Computed values

compound	symmetry	case	method	remark	result	experimental value
2H beta-CuCNS	-	-1.6% [11̄00] uniaxial strain	GLLB-SC	-	hole effective mass (harmonic mean over directions) 0.723 m_e	-
CrSiO3	Pmma	spins 120° spiral	rev-vdW-DF2	-	maximum atom-resolved spin moment 3.517 μ_B; energy relative to the ferromagnetically initialized state -88.65 meV per Cr atom	-
Na₂LiCa₆N₃S₃	C2/m, no. 12	-	PBEsol	-	formation enthalpy -1.16 eV per atom	-
Hf2PtSi2	C2/m	on the lattice of Hf2NiSi2	HSE06	-	D(E) averaged from about 0.2 eV below to about 0.2 eV above E_F 0.343 states/eV per atom	-
Fe₅Co₂Sn	I4/mmm, no. 139	-	MS-B86bl	-	D(E) averaged from about 0.2 eV below to about 0.2 eV above E_F 0.648 states/eV per atom; spin polarisation near the Fermi level -46.49 %; maximum atom-resolved spin moment 2.726 μ_B	-
RuIrNi₃Al₅	Cm, no. 8	-	SevenNet-0 (machine-learned potential)	-	formation enthalpy -0.64 eV per atom	-
BaSr₂Ag₄	Immm, no. 71	-	PET-OMat-S (machine-learned potential)	-	Hill shear modulus 14.37 GPa; VRH-averaged elastic modulus E 36.96 GPa; Poisson's ratio from the Hill-averaged bulk and shear moduli 0.286; longitudinal wave speed c_L in a polycrystal 2.933 km/s; speed of sound (shear waves, polycrystal) 1.606 km/s; θ_D^el 168.5 K	-
Ag₆CdIn	P4/mmm, no. 123	-	PET-OMat-S (machine-learned potential)	-	cell volume per atom 18.8 Å^3/atom	-
Ag₃In₂Sn₃	R3̄m, no. 166	-	PBEsol	-	cell volume per atom 22.2 Å^3/atom	-
K₂H₂Te	C2/c, no. 15	-	PBEsol	doubtful	effective mass of electrons 0.48 m_e	-
Eu₂SiN₂O₂	P3̄m1, no. 164	-	SevenNet-0 (machine-learned potential)	-	wavenumber of the lowest-lying optical phonon at the Brillouin zone centre (negative if imaginary) 71.34 1/cm	-
Rb2GeBr2I2	I4/mmm	+2% biaxial strain in the (001) plane	LDA (VWN)	-	calculated band gap 1.33 eV	-
ThCr2Si2-type BaPd₂As₂	-	pressure: 1.5 GPa	PBEsol	-	unit cell dimension a 4.423 Å; cell length c 10.33 Å; density 8.216 g cm⁻³; average nearest-neighbor distance ⟨d_NN⟩ 2.713 Å; shortest bond length from Ba to its first coordination sphere 3.399 Å; distance from barium to the furthest atom in its first coordination sphere 3.836 Å	BaPd2As2 (ThCr2Si2-type tetragonal, I4/mmm) at ambient pressure: a = 4.489, c = 10.322 Å (single crystal, 300 K, powder X-ray diffraction)
POF	P41212	-	HSE06	-	calculated band gap 3.72 eV	-
Cr₃NbTi₂N₆	P3m1, no. 156	-	LDA	-	net spin moment 0.52 μB/atom	-
sulphur (S)	P3₂21, no. 154	+4.5% biaxial strain parallel to (112̄0), zero out-of-plane strain	TASK	-	calculated band gap 2.33 eV	unstrained S (orthorhombic, Fddd): band gap = 2.6 eV
VMnFeMg	P4₂/mmc, no. 131	-	LDA	doubtful: it includes the strain energy of another functional's geometry	ΔE relative to the F4̄3m configuration 21.68 meV/atom	-
beta-lutetium pyrosilicate	-	strained +1.12% in shear between [001] and [010]	HSE06	-	effective mass of electrons 0.47 m_e	-
ZrNiCuSi₂	I4̄m2, no. 119	-	r2SCAN+rVV10	-	formation enthalpy -0.72 eV per atom	-
SnPb₄S₃Se₂	I4/mmm, no. 139	-	PET-OMat-S (machine-learned potential)	-	cell volume per atom 27.9 Å^3/atom	-
C₂H₅N₃O₃	Cc, no. 9	pressure: 1 GPa	r2SCAN+rVV10	-	cell volume per atom 7.6 Å^3/atom	C2H5N3O3 (Cc) at ambient pressure: volume = 8.42 Å³/atom (77 K, diffraction)
SrMgCr₂O₈	I4̄m2, no. 119	-	WC	doubtful: it includes the strain energy of another functional's geometry	formation enthalpy -2.21 eV per atom	-
Ga₄AlInN₆	Cmmm, no. 65	+0.8% [001] uniaxial strain	HSE06	-	calculated band gap 1.39 eV	-
Mn₂C	Pnnm, no. 58	AFM ↑↑↓↓	PBEsol	-	calculated band gap 0.00 eV	-
C₄H₁₀N₄O₂	P2₁/c, no. 14	-	HSE06+D3	-	shortest bond length from H to its first coordination sphere 0.991 Å; distance from hydrogen to the furthest atom in its first coordination sphere 1.094 Å	-
SnHBr₃	P6₃, no. 173	-	r2SCAN+D3(BJ)	-	density 3.736 g cm⁻³; average nearest-neighbor distance ⟨d_NN⟩ 2.160 Å; unit cell dimension a 7.706 Å; cell length c 6.213 Å; average Sn-site bond length (first coordination sphere) 1.690 Å	-
Hf₃AuCu₂Zn₃	P6̄2m, no. 189	-	r2SCAN	-	cell volume per atom 16.4 Å^3/atom	-
Sc₄TeSe₅	C2, no. 5	+3.6% [100] uniaxial strain	HSE06	-	cell volume per atom 25.6 Å^3/atom	-
rock-salt indium monotelluride	-	+1% [110] uniaxial strain	r2SCAN	-	calculated band gap 0.00 eV	unstrained InTe (I4/mcm): band gap = 0.22 eV (polycrystal, optical absorption)
FeSeSN3Cl2	P-1	-	PBEsol+DMFT	-	largest persistent d-electron local moment in the paramagnet 3.123 μ_B; maximum equal-time d-shell moment 3.320 μ_B	-
Ca₃CdS₄	Pmmm, no. 47	-	r2SCAN	-	effective mass of electrons 0.29 m_e	-
Pb3Ge2Sn	I-4m2	-	TM	-	D(E) averaged from about 0.2 eV below to about 0.2 eV above E_F 0.251 states/eV per atom	-